With rev-vdW-DF2, we obtain for a 2D slab of SnHf3S6Se2 (remark: doubtful: it includes the strain energy of another functional's geometry) a formation energy of -1.25 eV atom⁻¹. With PBEsol, we obtain for LiTaO3 [Cmcm] a formation energy of -2.59 eV atom⁻¹. In experiments on LiTaO3 (rhombohedral, R3c), the formation enthalpy is -2.935 eV/atom (powder, 298 K, oxide melt solution calorimetry with thermochemical cycle). With PBE0@PBE, we obtain for the (110) face of zinc-blende silicon carbide (6.2 Å slab, dangling bonds saturated with H) an IP of 6.13 eV. With PBEsol+D3(BJ), we obtain for GaInSe2 [P-3m1] a hole effective mass mh* harmonically averaged over directions of 0.117 m_0. Calculations on the (11-20) face of Al4GaPSb4 [R3m] (slab thickness = 4.3 Å) with PBE yield an IP of 5.02 eV. With PBE, we obtain for the (001) face of Ta2HfC3 [Immm] (slab thickness = 14.4 Å) a surface energy of 3.60 J m⁻². Calculations on Zn2Hg4S3Te3 [Pm] with Stillinger-Weber (force field) yield a bulk modulus B0 of 61 GPa. Calculations on an O dopant on a N site (O(N)) (next to 3 Al and 1 Ga) in AlGaN2 [Pmn21] (1/16 substitution) with PBEsol yield a total spin magnetic moment of the cell of 0.925 μB and a largest local magnetic moment (spin contribution) of 0.228 μB. Calculations on a neutral Ta vacancy in TaW6Mo [P2/m] (32-atom cell) with PBEsol yield a DOS within ~0.4 eV of EF of 0.507 states/eV per atom. Calculations on the (110) face of calcium carbide-I [I4/mmm] (slab thickness = 16.2 Å) with PBEsol yield a surface energy of 0.43 J m⁻². Calculations on the (110) face of rock-salt lithium chloride (slab thickness = 3.6 Å) with PBE+D3(BJ) yield an electron affinity χ of 1.81 eV. With HSE06@PBE, we obtain for a 2D slab of 1T-platinum disulfide [P-3m1] (1-layer-thick film) an IP of 6.99 eV.